Computed values

| Formula | Space group | System | Theory | Calculated band gap [eV] | experiment |
|---|---|---|---|---|---|
| (010)-oriented monoclinic Al3As2P surface | Cc | film 6.0 angstroms in thickness | HSE06@PBE | 0.85 | - |
| InGaSe2 | Pmn21 | sheet, 2 layers | HSE06@PBE | 1.82 | - |
| MoWO5 | Pm | - | SCAN | 0.00 | - |
| CdI2-type IrTe2 | - | - | PBE+D3(BJ) | 0.00 | IrTe2 (C2/m): band gap = 0 eV (a metal, no gap) |